Calculated properties

Experiment gives FeGaO3 (orthorhombic, Pna21) a density of 5.53 g/cm³ (single crystal, X-ray density, Ga(2-x)Fe(x)O3 with x near 1, X-ray diffraction). When gallium iron oxide [Cm, no. 8] is calculated with r2SCAN+U, the density is 5.32 g/cm³ and the energy above competing phases is 35 meV/atom.
When CsMgCl3·6H2O [C2/c, no. 15] is calculated with G0W0 from r2SCAN, before the exciton, the theoretical band gap by G0W0, before the exciton is 8.54 eV.
We ran r2SCAN on InGa3N4 [Cm] and found that its net moment is 0.00 μB/atom.
We ran r2SCAN+U on Ac2MnNiO6 [Fm-3m, no. 225] and found that its shear modulus is 109 GPa and its Young's modulus is 274 GPa.
When vanadium(II) oxide [Cmcm, no. 63] is calculated with r2SCAN+U, the shear modulus is 107 GPa and the Young's modulus is 269 GPa.
We ran r2SCAN on C2TaV2 [C2/m, no. 12] and found that its energy of formation is -0.63 eV/atom.
We ran r2SCAN on BFe3Ir4 [P63/mmc, no. 194] and found that its largest atomic moment is 3.17 μB, its magnetisation is 0.40 T, its size of the spin polarisation at Fermi level is 14 % and its lead of parallel spins over the best other order is -86.6 meV per magnetic atom.
We ran r2SCAN on the (011) surface of MoMn2C2 [Cmcm] and found that its surface energy is 1.55 J/m2.
When Cr2S4V3 [Cm, no. 8] is calculated with r2SCAN, the density is 4.45 g/cm³, the energy above competing phases is 170 meV/atom, the cohesive energy is 4.56 eV/atom and the states at Fermi level is 0.37 per eV per atom.
We ran r2SCAN+rVV10 on GePt3Se5 [Cm, no. 8] and found that its theoretical band gap is 0.00 eV.
We ran r2SCAN on Fe7IrNb8Sb8 [F-43m, no. 216] and found that its energy of formation is -0.28 eV/atom.
When CuW [P-1, no. 2] is calculated with r2SCAN, the energy of formation is 0.05 eV/atom.
We ran r2SCAN on GaIn2Mg [R3m, no. 160] and found that its volume is 24.6 Å³/atom.
We ran HSE06 on AuBa5Hf2O18ScSrTi2 [Cm, no. 8] and found that its theoretical least direct gap is 3.33 eV.
We ran HSE06 on Na7O6V [P213, no. 198] and found that its theoretical least direct gap is 3.57 eV.
We ran r2SCAN on As2FeMn [Pmc21, no. 26] and found that its largest atomic moment is 3.17 μB, its magnetisation is 0.00 T, its size of the spin polarisation at Fermi level is 0.00 % and its lead of parallel spins over the best other order is -37 meV per magnetic atom.
We ran r2SCAN on AlCrMn2Nb3Si2(1 2 2) surface [Amm2, no. 38] and found that its surface energy is 2.20 J/m2.
When AlAsCuO5 [Pnma, no. 62] is calculated with r2SCAN+U, the bulk modulus is 115 GPa.
When Nb2MoO6 [P21/m] is calculated with HSE06, the theoretical least direct gap is 0.99 eV and the density is 6.27 g/cm³.
We ran PBEsol on Ca5PtSi2 [I4/mcm] and found that its energy of formation is -0.54 eV/atom.
We ran r2SCAN on caesium metaborate(0 0 1) surface [I4/mcm, no. 140] and found that its surface energy is 0.24 J/m2.
We ran r2SCAN on IrO4Ti [P-3m1, no. 164] and found that its volume is 13.8 Å³/atom.
When Ga2Nb3 [P4/mbm, no. 127] is calculated with r2SCAN, the energy given off on taking up H2 is 0.25 eV per molecule and the mass that the first step takes up as H2 is 0.96 %.
We ran r2SCAN on ScWGe2 [Cmmm] and found that its volume is 17.3 Å³/atom.
When Cu3O4Sn [C2/m, no. 12] is calculated with r2SCAN+rVV10, the largest atomic moment is 0.62 μB, the magnetisation is 0.00 T and the lead of parallel spins over the best other order is -8 meV per magnetic atom.
In the lab, Li3P (P63/mmc) shows a bulk modulus of 30 GPa (hexagonal Na3As-type, powder, 300 K, XRD pressure-volume data). We ran r2SCAN on hexagonal trilithium phosphide [P63/mmc, no. 194] and found that its bulk modulus is 41 GPa.
We ran a learned potential, on a structure that the potential relaxed and DFT didn't on As4BiCd4Na [P2/m, no. 10] and found that its volume by a learned potential, on a structure that it relaxed and DFT didn't is 24.15 Å³ per atom, its formation energy by a learned potential, on a structure that it relaxed and DFT didn't is -0.172 eV per atom and its energy above rivals by a learned potential, on a structure that it relaxed and DFT didn't is 45 meV per atom.
We ran HSE06 fit to orders, Monte Carlo on CuF6Tl [Fm-3m, no. 225] (transition: Néel) and found that its Néel temperature by the fit to orders in HSE06 is 35 K.
In the lab, PdTe2 (P-3m1) shows a formation enthalpy of -75.75 kJ/mol (298.15 K, solution calorimetry). We ran r2SCAN on PdTe2 [R-3m] and found that its energy of formation is -0.29 eV/atom.
We ran r2SCAN on La3V4Fe3 [P63/mmc] and found that its volume is 19.5 Å³/atom.
We ran r2SCAN on Al5Mn3Ni8 [Pm-3m, no. 221] and found that its energy of formation is -0.53 eV/atom.
We ran r2SCAN on CFMgSc(10-10) surface [P63mc, no. 186] and found that its ionization energy is 3.55 eV.